Calculated properties

crystal	space group	system	functional	atomic volume [Å³/atom]	measured
Ba2CaCu2Si2	R-3m, no. 166	-	r2SCAN+rVV10	27.9	-
pyrochlore La2Ti2O7	Fd-3m	-	hybrid DFT (HSE06)	12.8	La2Ti2O7 (P21): volume = 12.65 Å³/atom (diffraction)
CuPaO4	I4/mcm, no. 140	-	DFT (r2SCAN)	11.6	-
Zr6In3C4	P63/mmc, no. 194	no spin	DFT (r2SCAN)	17.1	-
Al2Te3	Cmc21	-	hybrid DFT (HSE06)	32.8	-
AgScTe2	I-42d, no. 122	-	r2SCAN+rVV10	33.5	-
Al3VO6	Pna21, no. 33	-	r2SCAN+U	9.4	-
AgZrO3	P-1, no. 2	-	DFT (r2SCAN)	14.1	-
Ir5Si4	P21/m, no. 11	-	DFT (r2SCAN)	14.0	-
Ti10V2Mo4N15	I4/mmm, no. 139	-	DFT (r2SCAN)	9.7	-
Y2Ni2O7	Fd-3m	-	B3LYP	10.9	-
CsNaCa2Lu6O12	C2/m, no. 12	-	DFT (r2SCAN)	16.9	-
Ag	Pmm2, no. 25	no spin	r2SCAN+rVV10	17.6	Ag (Fm-3m): volume = 17.05 Å³/atom (293 K, diffraction)
Cu2CoGe	Pmmn, no. 59	-	DFT (r2SCAN)	12.0	-
Al2VO4	Imma, no. 74	-	r2SCAN+U	9.7	-
Y3O2	P-3m1, no. 164	-	DFT (r2SCAN)	23.0	-
InGa5(OH)6F12	P-3, no. 147	-	DFT (r2SCAN)	10.3	-
Ba2NiIrO6	P-6m2, no. 187	-	r2SCAN+U	13.3	-
Nb4N5	Immm, no. 71	-	DFT (r2SCAN)	10.6	Nb4N5 (I4/m): volume = 11.28 Å³/atom (diffraction)
Y2WOs3Si4	C222	-	DFT (r2SCAN)	17.0	-
Mg13InTe7Se7	P1, no. 1	-	HSEsol	29.6	-
MgZnTe2	Pna21, no. 33	-	DFT (r2SCAN)	31.2	-
Ge3Se5F2	P21	-	HSE06+D3	23.5	-
SrPbV2O8	C2/c, no. 15	-	r2SCAN+U	15.4	-